Calculated properties

Formula  Space group  Case  Functional  Remark  Result  measured
BiOF  R-3m  -  vdW-DF3-opt2  -  calculated minimum direct energy gap 3.046 eV  BiOF (P4/nmm): band gap 3.4 eV
ordered ZnSe0.125Te0.875  Fmm2  -  DFT-HSE06  -  calculated minimum direct energy gap 2.164 eV  -
SrCu2SiSe4  I222  -  GW (G0W0 from HSE06)  -  calculated minimum direct energy gap 1.433 eV; median optical transition energy E_med 6.261 eV  -
C20H18  C2  pressurized to 4.5 GPa  DFT (LDA)  -  calculated minimum direct energy gap 2.896 eV  -
thortveitite-type zinc pyrovanadate  -  -  DD-RSH-CAM  -  calculated minimum direct energy gap 5.628 eV  -
BiAsSe3  P21/m  -  DFT-HSE06  -  calculated minimum direct energy gap 1.180 eV; hole conductivity effective mass (directional harmonic mean) 0.433 mₑ  -
Sc2SSe2  Immm  -  DFT-r2SCAN  -  calculated minimum direct energy gap 1.353 eV  -
Pb2ZrO6  P-3m1  -  DFT-r2SCAN  -  calculated minimum direct energy gap 0.865 eV  -
ramsdellite-type titanium dioxide  -  ε_biax = +2% in the (100) plane  QSGW  -  calculated minimum direct energy gap 5.195 eV  unstrained TiO2 (anatase, I41/amd): smallest direct gap 3.5 eV
C2H9N4O4P  Cc  pressurized to 1 GPa  revPBE0  -  calculated minimum direct energy gap 7.357 eV  -
Rb2MgIBr3  Immm  pressurized to 3 GPa  GW (G0W0 from HSE06)  -  calculated minimum direct energy gap 6.673 eV  -
C4H12F4O2Se2Sn2  P-1  under uniaxial strain of -2.4% in the [100] direction  HSE06+D3  -  calculated minimum direct energy gap 5.100 eV  -
KBaHgSb  P-43m  -  DFT-HSE06  -  calculated minimum direct energy gap 1.514 eV  -
KAuPSe3  C2/m  under uniaxial strain of -1.2% in the [100] direction  ωB97X  -  calculated minimum direct energy gap 6.570 eV  unstrained KAuPSe3 (C2/m): band gap 1.93 eV (powder, 295 K, diffuse reflectance absorption edge)
cubic potassium niobate  -  -  rSCAN  -  calculated minimum direct energy gap 2.629 eV  -
hexagonal gallium telluride  P63/mmc  pressurized to 4 GPa  HSE06+D3(BJ)  -  calculated minimum direct energy gap 1.673 eV  GaTe (P63/mmc): smallest direct gap 1.45 eV (film, optical transmission)
beta-cesium lead bromide  -  under uniaxial strain of -3% in the [100] direction  DFT-HSE06  -  calculated minimum direct energy gap 2.487 eV; strain-induced change in total energy 1.869 meV/atom; uniaxial stress σ (positive in tension) -0.411 GPa  -
Ag2HfTeO6  R3  -  r²SCANh  -  calculated minimum direct energy gap 2.207 eV; median optical transition energy E_med 9.707 eV  -
tantala  C2/m  -  DFT-HSE06  doubtful: a label or description may not fit the structure that was computed  calculated minimum direct energy gap 4.758 eV  Ta2O5 (Amm2): band gap 4.0 eV (powder, diffuse reflectance)
Sr6CSeCl6  P4/mmm  cell parameters taken from Sr6CTeCl6  r²SCAN0  -  calculated minimum direct energy gap 0.963 eV  -
Al2B6N5P3  P3m1  under uniaxial strain of -2% in the [1-100] direction  r²SCAN0  -  calculated minimum direct energy gap 2.530 eV; median optical transition energy E_med 9.387 eV  -
SrCaMgPAs  Cmc21  ε_biax = +3.6% in the (100) plane  DFT-HSE06  -  calculated minimum direct energy gap 1.859 eV; strain-induced change in total energy 17.29 meV/atom; average of the two in-plane principal stresses (tension taken as positive) 2.932 GPa  -
InNbP2O8  C2/m  -  DFT (LDA)  -  calculated minimum direct energy gap 2.366 eV  -
K2GeI4  I4/mmm  -  DFT-PBEsol  -  calculated minimum direct energy gap 0.790 eV  -
Cd5SnSTeSe4  Cm  on the lattice of Pb5SnSTeSe4  GW (G0W0 from r²SCAN)  -  calculated minimum direct energy gap 1.656 eV  -
LaAlP2O6  R-3m  -  QSGW  doubtful: the k-points may have missed a band edge, or a crossing of bands  calculated minimum direct energy gap 6.310 eV  -
C6Br4F8N2O6  P-1  -  HSE06+D3(BJ)  -  calculated minimum direct energy gap 4.894 eV  -
NaSnF2Cl  P21/m  -  r²SCANh  -  calculated minimum direct energy gap 4.745 eV  -
carbon dioxide  Pnma  pressurized to 4 GPa  TPSSh  -  calculated minimum direct energy gap 8.286 eV  -
Mg2Pb5S5Se2  R3m  -  DFT-PBEsol  doubtful: the gap is so narrow that the bands may be crossed or inverted  calculated minimum direct energy gap 0.405 eV  -
Cd2Al2Se3Te2  P-3m1  ε_biax = -3% in the (0001) plane  PBEsol+D3  -  calculated minimum direct energy gap 0.929 eV  -
BaGa2HfO6  R-3  -  DFT-PBEsol  -  calculated minimum direct energy gap 3.632 eV  -